First-principles data

A neutral N vacancy (next to 2 In, 3 Sc and 1 Y) in YSc2InN4 (space group C2/m) (32-atom cell, from the pure elements) was studied in SevenNet-l3i5 (machine-learned potential), where its ΔE$_f$ equals 2.1 eV.
Within rev-vdW-DF2, the Si$_{\mathrm{i}}^{×}$ defect in chromium silicon telluride (space group R-3) (30-atom simulation cell) is found to have a maximum host-atom displacement of 0.230 Å.
Within r2SCAN meta-GGA, rhombohedral BiAlO3 (space group R3c) is found to have a calculated widest band gap in the vicinity of the Fermi level of 3.336 eV and a calculated HOMO-LUMO energy gap ΔE$_{HL}$ of 3.336 eV.
As measured, undoped Zn2SiO4 (willemite, R-3) has a band gap of 5.4 eV. The Va$_{\mathrm{Si}}^{×}$ defect in zinc silicate (space group I-42d) (28-atom simulation cell) was studied in HSE06@PBE (remark: doubtful), where its calculated widest band gap in the vicinity of the Fermi level equals 1.987 eV.
When bulk GaN (P63mc) is measured, the band gap is 3.34 eV. Within HSE06@PBE, the (10-10) surface of wurtzite gallium(III) nitride (film thickness 8.4 Å) is found to have a calculated VBM–CBM gap of 2.7 eV.
As measured, K (Im-3m) has a volume of 75.62 Å³/atom (diffraction). K (space group Im-3m) was studied in DFT-LDA, where its volume per atom equals 64 A^3/atom.
ordered Hf$_{0.5}$Ti$_{0.5}$O$_2$ (space group P2/c) was studied in SevenNet-0 (machine-learned potential), where its volume per atom equals 13 A^3/atom.
Within SevenNet-0 (machine-learned potential), Na$_2$FeCdAs$_2$ (space group P-4m2) is found to have a volume per atom of 22 A^3/atom.
The (1 0 0) surface of GeSc$_2$Te$_4$ (space group I-4m2) (film thickness 8.7 Å) was studied in HSE06 hybrid DFT, where its calculated VBM–CBM gap equals 1.1 eV.
HfZr2TiO8 (space group I-4) was studied in GGA-PBEsol, where its highest Γ-point phonon frequency of the simulation cell equals 730.3 1/cm.
Within PBE+D3(BJ), the Ta$_{\mathrm{Zr}}$ defect in Zr$_2$TiSnN$_4$Cl$_4$ (space group Fmm2) (site fraction 1/6) is found to have a unit cell dimension a of 6.945 Å, a cell length b of 8.135 Å, a c-axis length of 16.08 Å, an average distance from the dopant site to its 4 nearest neighbors of 2.025 Å and a volumetric strain based on volume per atom of -0.261 %.
Within r2SCAN meta-GGA, a neutral K vacancy in KFeSe2 (space group C2) (32-atom cell) (remark: doubtful) is found to have a total magnetization of the cell of 0.094 μ_B and a highest spin moment of any atom of 3.304 μ_B.
As substituting for O in cubic BaZrO3 (space group Pm-3m) (4.17% As) was studied in PBE0@PBE, where its calculated HOMO-LUMO energy gap ΔE$_{HL}$ equals 1.823 eV, its total magnetization of the cell equals 1 μ_B and its highest spin moment of any atom equals 0.259 μ_B.
The (1 1 1) surface of L12 Au$_3$Ni (film thickness 11.5 Å) was studied in GGA-PBE (remark: doubtful), where its electronic density of states near the Fermi level (within about 0.2 eV) equals 0.695 states/eV per atom.
The (11-20) surface of InGaPSb (space group P3m1) (6.3 Å film) was studied in GGA-PBEsol, where its surface energy σ equals 0.5 J m⁻².
Within GGA-PBE, the N$_{\mathrm{i}}^{×}$ defect in δ-hafnium mononitride (32-atom simulation cell) is found to have an electronic density of states near the Fermi level (within about 0.4 eV) of 0.289 states/eV per atom.